First-principles data

Formula & Symmetry & System & Method & Remark & Result & experiment \\
\hline
BaSrSnO4 & Cmc21 & - & LDA & - & mean electron mass 0.40 electron masses & - \\
Hf1 Mg1 N2 (10-10) surface & R-3m & 3.7 Å film & GAM & - & calculated smallest direct gap 0.711 eV & - \\
In5Ga2P2As5 & Cm & Pb substituting for In (site 1 of 5), 1 in 20 & mBEEF & - & calculated gap between filled and empty levels 0.000 eV & - \\
Ga1 Hf2 Sb2 Zr4 & Amm2 & - & HISS & - & density of states within about 0.4 eV of the Fermi level 0.285 states/eV per atom; energy of mixing from Hf6GaSb2 and Zr6GaSb2 in the P-62m structure -30.07 meV/atom & - \\
As1 Ca1 Se3 & P1 & Cl at the Se position (site 4 of 6), 1 in 18 & HSE06 & doubtful: the cell, or its vacuum, may be too small for this result & substitution energy -0.4 eV & - \\
Pt1 S6 Sn2 & C2/m & Br at the S position (next to 1 Pt and 2 Sn), 1 in 18 & MS2 & doubtful: it includes the strain energy of another functional's geometry & substitution energy 0.7 eV & - \\
Hf4 N8 Zr3 & C2/m & - & r2SCAN & - & lattice constant a 9.051 Å; lattice constant b 9.056 Å; lattice constant c 6.401 Å & - \\
beta-strontium cyanamide & - & - & HSE06 & - & volume 17 Å³ per atom & volume 17.12 Å³/atom (293 K, diffraction) \\
Hf1 N2 Zr3 & Amm2 & C at the N position (next to 1 Hf and 5 Zr), 1 in 8 & MACE-MPA-0 (machine-learned potential) & - & substitution energy 1.9 eV & - \\
BaAu5 & P6/mmm & - & PET-OMAD-S (machine-learned potential) & - & energy of formation -0.3 eV per atom & - \\
Al1 B2 N3 & P63/mcm & two-dimensional (2D) nanosheet, 5 layers & r2SCAN & - & electron affinity 1.7 eV & - \\
Al1 Cs1 H2 (100) surface & Cmcm & 14.8 Å film & vdW-DF & - & ionization potential 2.0 eV & - \\
Cd4 Mg1 Se1 Te4 & Cm & - & PET-MAD-S 1.6 (machine-learned potential) & - & volume 34 Å³ per atom & - \\
SrRhAuGa2 & P4/nmm & (110) surface, 6.5 Å film & r2SCAN & - & density of states within about 0.2 eV of the Fermi level 0.467 states/eV per atom & - \\
Au5 Ge1 In1 & P4/mmm & Sn at the In position, 1 in 4 & r2SCAN & - & density of states within about 0.4 eV of the Fermi level 0.310 states/eV per atom & - \\
Sr3BiS4 & I4/mmm & (100) surface, 15.0 Å film & HSE06 & doubtful & work function 2.1 eV & - \\